According to r²SCAN+D3(BJ)+SOC, ZrHfS$_{4}$ (P$\bar{4}$m2, No. 115) has a minimum optical phonon frequency ω$_{min}$ at the Γ point (imaginary modes negative) of -74.52 cm^-1.

At the r2SCAN meta-GGA level, Sc$_{2}$YN$_{3}$ (I4/mmm, No. 139) shows a directional harmonic mean hole mass ⟨1/m$_{h}$*⟩⁻¹ of 0.364 m_0.

At the SCAN level, Ga$_{2}$NP (P3m1, No. 156) shows a density of states within about 0.2 eV of the Fermi energy of 0.071 states/eV per atom.

At the GGA-PBEsol level, NiSi2 (Fm-3m) (+2% biaxial strain in the (001) plane) shows a density of states within about 0.2 eV of the Fermi energy of 0.296 states/eV per atom, a mean magnitude of the group velocity on the Fermi surface of 6.625 10⁵ m/s, an energy relative to the unstrained structure of 4.219 meV/atom and a mean in-plane stress σ$_{∥}$ (positive = tensile) of 2.958 GPa.

At the SevenNet-0 (machine-learned potential) level, Al$_{2}$YLuO$_{6}$ (R32, No. 155) shows an atomic volume of 10 Å³ per atom.

At the DFT-LDA level, Hf2CoPtSi4 (Pm) (+4.5% biaxial strain in the (001) plane) shows a cell length a of 6.269 Å, a lattice parameter b of 3.101 Å, a lattice parameter c of 6.449 Å, a crystal density of 9.582 g/cm^3, a ⟨d$_{NN}$⟩ of 2.448 Å and a minimum first-shell coordination distance d$_{min}$ of Hf of 2.615 Å.

At the MACE-MPA-0 (machine-learned potential) level, zincblende mercury(II) selenide (F$\bar{4}$3m, No. 216) shows an atomic volume of 31 Å³ per atom. In the lab, it shows a volume of 27.98 Å³/atom (diffraction).

According to GGA-PBEsol, Pb6SeTe5 (P-3m1) (+2% uniaxial strain along [11-20]) has an atomic volume of 33 Å³ per atom.

At the DFT-LDA level, cubic PbTiO3 (Pm-3m) shows a directional harmonic mean hole mass ⟨1/m$_{h}$*⟩⁻¹ of 0.423 m_0.

At the r2SCAN meta-GGA level, Al$_{2}$VO$_{4}$F (P3$_{2}$, No. 145) shows a net magnetic moment μ of 0.2 μ_B/atom.

At the GGA-PBEsol level, a sheet of bismuth sulphide (Bi$_{2}$S$_{3}$) shows an electron affinity χ of 5.4 eV.

According to PBE+SOC, InTlK$_{2}$ (F$\bar{4}$3m, No. 216) has a density of states within about 0.2 eV of the Fermi energy of 0.207 states/eV per atom and a mean magnitude of the group velocity on the Fermi surface of 4.764 10⁵ m/s.

According to GGA-PBEsol, CrNb$_{3}$TaN$_{5}$ (R3m, No. 160) (4 GPa) has an atomic volume of 10 Å³ per atom.

At the rSCAN level, NiPdGe$_{2}$ (Pmn2$_{1}$, No. 31) (remark: doubtful: it includes the strain energy of another functional's geometry) shows an E$_{f}$ of -0.3 eV atom⁻¹.

At the HSEsol level, cubic aluminum monophosphide shows a calculated energy band gap of 2.2 eV. As measured, AlP (F-43m) has a band gap of 2.5 eV.

According to GGA-PBEsol, zinc-blende AlAs (F-43m) (+1% biaxial strain in the (001) plane) (remark: without LO-TO splitting) has an ω$_{max}$(Γ) of 349 cm^-1. As measured, unstrained AlAs (zinc blende, F-43m) has a highest zone-centre phonon of 363 cm⁻¹ (Raman).

At the LAK level, AuNaSe (P4/nmm, No. 129) (remark: doubtful: the cell isn't fully relaxed) shows an E$_{f}$ of -0.5 eV atom⁻¹.

According to GGA-PBE, Ce2Ni2In (P4/mbm) has a density of states within about 0.2 eV of the Fermi energy of 1.640 states/eV per atom.

At the EAM (force field) level, PtCo5Pd2 (P3m1) shows an atomic volume of 13 Å³ per atom.

At the WC level, Ti$_{2}$BiLiO$_{6}$ (P4/mmm, No. 123) shows a calculated energy band gap of 1.9 eV.

At the PBE+D3(BJ) level, SnO (Pmn21) (+1% uniaxial strain along [001], other dimensions held) shows a minimum optical phonon frequency ω$_{min}$ at the Γ point (imaginary modes negative) of 95.58 cm^-1.

At the r2SCAN meta-GGA level, VCu$_{3}$SeS$_{3}$ (R3m, No. 160) (biaxially strained by +0.75% in the (0001) plane) shows a strain perpendicular to the (0001) plane of -0.607 %.

According to GGA-PBE, Co$_{4}$NbTa (F$\bar{4}$3m, No. 216) (remark: doubtful) has a largest local spin magnetic moment μ$_{spin}$ of 0.000 μ_B.

At the GGA-PBEsol level, SnPb4Ge5 (I-4) shows a density of states within about 0.2 eV of the Fermi energy of 0.137 states/eV per atom.